Computed values

At the HSE12s level, In3AlPNSb2 (Pm) shows a calculated bandgap energy of 0.0 eV.
According to r2SCAN, SnPtO4 (I41md) has an average electron effective mass of 0.46 mₑ.
At the AM05 level, RuZnZr (P-62m, No. 189) (remark: doubtful: it includes the strain energy of another functional's geometry) shows a ΔHf of -0.3 eV per atom.
At the PBEsol level, O4PbSr2 (I4/mmm, No. 139) shows a lowest Γ-point phonon frequency excluding acoustic modes (imaginary reported as negative) of -68.31 cm⁻¹, a relative permittivity εr (electronic contribution, averaged over directions) of 4.687, a directionally averaged long-wavelength refractive index of 2.165 and a birefringence (ne − no) of -0.015.
According to r2SCAN, Rb2TiBr4Cl2 (I4/mmm) has a relative permittivity εr (electronic contribution, averaged over directions) of 3.494 and a directionally averaged long-wavelength refractive index of 1.869.
According to r2SCAN, Al2Li2S3Se (C2, No. 5) has an average volume per atom of 21 Å³/atom.
At the HSE06 level, C4Si2TaW (P3m1, No. 156) shows a N(E) within ~0.2 eV of EF of 0.279 states/eV per atom.
At the PBEsol level, AgAsBiLiO6 (R3, No. 146) shows a ΔHf of -1.1 eV per atom.
According to LDA, A15 AuNb3 has a N(E) within ~0.2 eV of EF of 1.379 states/eV per atom.
According to LDA, γ-TiAl (P4/mmm) (-3% uniaxial strain along [001]) has a N(E) within ~0.2 eV of EF of 0.887 states/eV per atom, a Fermi velocity averaged over the Fermi surface of 3.723 10⁵ m/s, a strain-induced change in total energy of 3.541 meV per atom and a uniaxial stress (+ tensile, − compressive) of -2.504 GPa.
According to PBEsol, MgSr (Pm-3m, No. 221) has an electron-phonon coupling parameter of 0.307 and a mean free path le of conduction electrons at 300 K of 8.248 nm.
At the r²SCAN+D3(BJ) level, F2O3Te2 (P-1, No. 2) (+1% (001) biaxial strain) shows a strain-induced change in total energy of 0.631 meV per atom and a mean in-plane stress (negative in compression) of 0.686 GPa.
According to MS1, Ti2SiC (P4/mmm) (+1% uniaxial strain along [100]) has an average volume per atom of 13 Å³/atom.
According to HSE12s, Cl6Cs2InLi (Fm-3m, No. 225) (under 1 GPa) has a calculated minimum vertical band gap of 4.593 eV.
At the HSE06 level, ordered FeSi0.75Ge0.25 (Im-3m, No. 229) shows an average volume per atom of 10 Å³/atom.
At the HSE06 level, ordered In0.5Al0.5Se (Cm, No. 8) shows a calculated bandgap energy of 1.4 eV.
According to r²SCAN+D3(BJ), MoNbSe3Te (P3m1, No. 156) (ε_biax = -3% in the (0001) plane, all other strains zero) has a mean NN distance of 2.573 angstrom, a shortest center-to-vertex distance in the Mo coordination polyhedron of 2.516 angstrom and a distance from molybdenum to the furthest atom in its first coordination sphere of 2.697 angstrom.
At the LDA level, Al4N2PSb (Pm, No. 6) shows a calculated bandgap energy of 0.0 eV.
According to PBEsol, ordered In0.8Ga0.2As (Imm2, No. 44) (-2% axial strain in the [100] direction) has an average volume per atom of 27 Å³/atom.
According to r2SCAN, hexagonal WC (P-6m2) (+1.5% biaxial strain in the (11-20) plane) has a lattice parameter a of 2.939 angstrom, a lattice parameter c of 2.878 angstrom, a volumetric mass density of 15.28 g/cm³, a mean NN distance of 2.213 angstrom, a shortest center-to-vertex distance in the C coordination polyhedron of 2.213 angstrom and a distance from carbon to the furthest atom in its first coordination sphere of 2.228 angstrom. As measured, unstrained WC (simple hexagonal, P-6m2) has a = 2.906, c = 2.837 Å (298 K) and a density of 15.7 g/cm³.
At the vdW-DF2 level, bismuthinite (Bi2S3) (Pnma, No. 62) shows an average volume per atom of 29 Å³/atom. In experiments on it, the volume is 24.91 Å³/atom (diffraction).
At the PBEsol level, Zn2SSe (R3m) shows a calculated minimum vertical band gap of 1.425 eV.
According to AM05, AuI2Rb3 (I4/mmm, No. 139) has a ΔHf of -1.1 eV per atom.
At the r2SCAN level, IrPTe (Pca21) (remark: without LO-TO splitting) shows a highest-frequency Γ mode without LO–TO splitting of 397 cm⁻¹.